{"formula": "HfTiSnSe5S", "sg": "Cm", "xc": "HSE06+D3", "calculated band gap Eg [eV]": 0.84}
{"formula": "manganese ruthenium arsenide MnRu2As", "sg": "#225", "case": "(1 1 0) face, 4.2 Å film", "xc": "r²SCAN", "remark": "doubtful", "calculated band gap Eg [eV]": 0.00}
{"formula": "Al2GaB3N6", "sg": "#157", "case": "(10-10) face, 4.3 Å film", "xc": "HSE06@PBE", "calculated band gap Eg [eV]": 3.22}
{"formula": "intermetallic Pt4NiAlCo4", "sg": "#65", "xc": "GGA-PBEsol", "calculated band gap Eg [eV]": 0.00}
{"formula": "intermetallic PtCu6", "sg": "#148", "xc": "r²SCAN+SOC", "calculated band gap Eg [eV]": 0.00}
{"formula": "intermetallic SrMg2Ag2Sn2", "sg": "#166", "case": "(10-10) face, 6.8 Å film", "xc": "r²SCAN+D3(BJ)", "calculated band gap Eg [eV]": 0.00}
{"formula": "intermetallic SrRh2Zn", "case": "(11-20)-oriented slab, about 11 Å thick (on the ordered crystal's own axes), with Ir for the outermost Rh", "xc": "LDA", "calculated band gap Eg [eV]": 0.00}
{"formula": "Hf5CN4", "sg": "#139", "xc": "GGA-PBEsol", "calculated band gap Eg [eV]": 0.00}
{"formula": "intermetallic Fe5Sn", "sg": "#12", "case": "(1 1 0) face, 14.2 Å film", "xc": "r²SCAN", "calculated band gap Eg [eV]": 0.00}
{"formula": "barium gold oxide Ba2AuO4", "sg": "#139", "case": "(0 0 1) face, 12.9 Å film", "xc": "r²SCAN", "calculated band gap Eg [eV]": 0.00}
{"formula": "UO3", "sg": "P212121", "case": "(100) surface, 10.4 Å film", "xc": "HSE", "calculated band gap Eg [eV]": 3.68, "experimental value": "bulk UO3 (Pm-3m): band gap = 2.17 eV (experimental value quoted from Idriss)"}
{"formula": "hafnium platinum sulfide Hf3PtS8", "sg": "#10", "case": "two-dimensional (2D) nanosheet, 1 layer", "xc": "r²SCAN", "calculated band gap Eg [eV]": 1.47}
{"formula": "BiSO3F", "sg": "P21/m", "case": "(010) surface, 7.1 Å film", "xc": "LDA", "calculated band gap Eg [eV]": 2.83}
{"formula": "intermetallic Pt2Sn5", "case": "(10-11)-oriented slab, about 8 Å thick, with Pb for the outermost Sn", "xc": "HSE", "calculated band gap Eg [eV]": 0.00}
{"formula": "Hf2NiAsP", "sg": "#194", "xc": "PBEsol+DMFT", "calculated band gap Eg [eV]": 0.00}
{"formula": "cesium copper manganese chloride Cs2CuMnCl6", "sg": "#139", "case": "(1 0 0) face, 10.8 Å film", "xc": "HSE", "remark": "doubtful: the gap is so narrow that the bands may be crossed or inverted", "calculated band gap Eg [eV]": 0.05}